trigonal GeSi5 in P3m1, no. 156 by DFT-HSE06 => calculated maximum bandgap in the neighbourhood of the Fermi energy 1.240 eV, calculated E_gap (HOMO-LUMO) 1.240 eV
CrGaO3 in R3c, neutral Ga-on-Cr antisite, 40-atom cell by DFT (LDA) => calculated maximum bandgap in the neighbourhood of the Fermi energy 1.351 eV, calculated E_gap (HOMO-LUMO) 1.351 eV
alpha-HfNBr, neutral vacancy on the Hf sublattice (V_{Hf}), 24-atom cell by DFT-HSE06 => calculated maximum bandgap in the neighbourhood of the Fermi energy 2.269 eV, calculated E_gap (HOMO-LUMO) 0.000 eV, total spin moment ms of the cell 4 μB, maximum atom-resolved spin moment 0.518 μB
PbO, freestanding sheet by HSE06@PBE => calculated maximum bandgap in the neighbourhood of the Fermi energy 3.812 eV, calculated E_gap (HOMO-LUMO) 3.812 eV
rhombohedral MnS in R-3m, no. 166, Sb at the Mn position (Sb_{Mn}), 1 in 14 by SCAN => calculated maximum bandgap in the neighbourhood of the Fermi energy 1.112 eV, calculated E_gap (HOMO-LUMO) 0.032 eV
trigonal CdZn7S8 in P3m1, no. 156, neutral vacancy on the S sublattice (V_{S}) (site 8 of 8), 48-atom cell by HSE06@PBE => calculated maximum bandgap in the neighbourhood of the Fermi energy 2.447 eV, calculated E_gap (HOMO-LUMO) 2.447 eV
zinc-blende CdSe, Te at the Se position (Te_{Se}), 1 in 16 by HSE06@PBE => calculated maximum bandgap in the neighbourhood of the Fermi energy 1.336 eV, calculated E_gap (HOMO-LUMO) 1.336 eV; vs lab value: undoped CdSe (zincblende, F-43m): band gap 1.7 eV (300 K)
monoclinic KInP2S7 in C2, no. 5, neutral vacancy on the S sublattice (V_{S}) (site 2 of 4), 33-atom cell by DFT-PBE => calculated maximum bandgap in the neighbourhood of the Fermi energy 1.790 eV, calculated E_gap (HOMO-LUMO) 1.790 eV
h-MgO in P63/mmc, neutral O vacancy, 32-atom cell by DFT-HSE06 => calculated maximum bandgap in the neighbourhood of the Fermi energy 2.623 eV, calculated E_gap (HOMO-LUMO) 2.623 eV; vs lab value: undoped MgO (magnesia, Fm-3m): band gap 7.8 eV
trigonal GaAl5N6 in P3m1, no. 156 by HSE06@PBE => calculated maximum bandgap in the neighbourhood of the Fermi energy 4.158 eV, calculated E_gap (HOMO-LUMO) 4.158 eV
CdZnSe2 in P3m1, Br substituting for Se (next to 3 Cd and 1 Zn), 1 in 18 by DFT-PBEsol => calculated maximum bandgap in the neighbourhood of the Fermi energy 0.669 eV, calculated E_gap (HOMO-LUMO) 0.000 eV; vs lab value: undoped CdZnSe2 (alloy, F-43m): band gap 2.1 eV (experimental value quoted from Adachi's 2009 compilation)
trigonal InAl3N4 in P3m1, no. 156, Si at the Al position (Si_{Al}) (site 1 of 3), 8.33% Si by PBE0 => calculated maximum bandgap in the neighbourhood of the Fermi energy 1.441 eV, calculated E_gap (HOMO-LUMO) 0.000 eV
tetragonal SnS2 in I-42d, no. 122, neutral vacancy on the Sn sublattice (V_{Sn}), 30-atom cell by HSE06@PBE => calculated maximum bandgap in the neighbourhood of the Fermi energy 2.331 eV, calculated E_gap (HOMO-LUMO) 2.331 eV; vs lab value: SnS2 (P-3m1): band gap 2.2 eV (n-type)
theta-Al2O3, F at the O position (F_{O}) (site 2 of 3), 8.33% F by DFT-PBEsol => calculated maximum bandgap in the neighbourhood of the Fermi energy 3.004 eV, calculated E_gap (HOMO-LUMO) 0.000 eV; vs lab value: undoped Al2O3 (θ, C2/m): band gap 7.4 eV
cinnabar (HgS), Al at the Hg position (Al_{Hg}), 8.33% Al by r²SCAN+D3(BJ) => calculated maximum bandgap in the neighbourhood of the Fermi energy 0.316 eV, calculated E_gap (HOMO-LUMO) 0.000 eV; vs lab value: undoped HgS (cinnabar (alpha), P3121): band gap 2.1 eV (direct)
trigonal Ga6P5As in P3m1, no. 156 by DFT-PBEsol => calculated maximum bandgap in the neighbourhood of the Fermi energy 0.901 eV, calculated E_gap (HOMO-LUMO) 0.901 eV